Computed values

formula	space group	system	method	remark	average volume per atom [A^3/atom]	experiment
Zn$_2$CuAg	P4/mmm	uniaxially strained by +4.5% along [110]	DFT (PBEsol)	-	13.8	-
Ti$_3$NbSi$_2$Ge$_2$	Pmmm	-	DFT (PBEsol)	-	15.2	-
Mn$_4$ZnCdO$_8$	F222	-	MACE-MPA-0 (machine-learned potential)	doubtful	12.1	-
Al$_5$GaAs$_6$	P3m1	-	PET-MAD-S 1.6+D3(BJ) (machine-learned potential)	-	22.6	-
PtGe	P6$_3$mc	-	DFT-LDA	-	16.4	PtGe (Pnma): volume 16.08 Å³/atom (diffraction)
ordered W$_{0.25}$Mo$_{0.75}$Se$_2$	P$\bar{6}$m2	uniaxially strained by +1% along [1$\bar{1}$00]	PBE+D3(BJ)	-	19.9	-
InBNSb	R3m	-	DFT (PBEsol)	-	17.1	-
AlGa$_2$InP$_4$	P$\bar{4}$m2	uniaxially strained by +4.5% along [001]	GFN1-xTB (tight binding)	-	23.2	-
AlIn$_2$AsSb$_2$	Pm	(010) biaxial strain, ε = +1%	r2SCAN+SOC	-	31.3	-
AlBN$_2$	R3m	-	PET-OMat-S (machine-learned potential)	-	8.3	-
InCuO$_2$	Pna2$_1$	-	DFT (PBE)	-	17.9	InCuO2 (R-3m): volume 13.60 Å³/atom (diffraction)
ordered SbTe$_{0.5}$Se$_{0.5}$	P3m1	-	optB88-vdW	-	31.9	-
15R-SiC	-	uniaxially strained by +1% along [0001]	DFT (PBEsol)	-	10.4	unstrained SiC (P3m1): volume 10.34 Å³/atom (diffraction)
Co10Pd5Ni	Pm	+2% uniaxial strain along [001]	DFT (PBEsol)	-	12.0	-
Ni$_3$CoTi$_2$Si$_6$	Amm2	uniaxially strained by +3% along [001]	DFT (PBEsol)	-	13.7	-
InGa3Te2Se2	P3m1	-2.4% biaxial strain in the (0001) plane	vdW-DF-cx	-	27.9	-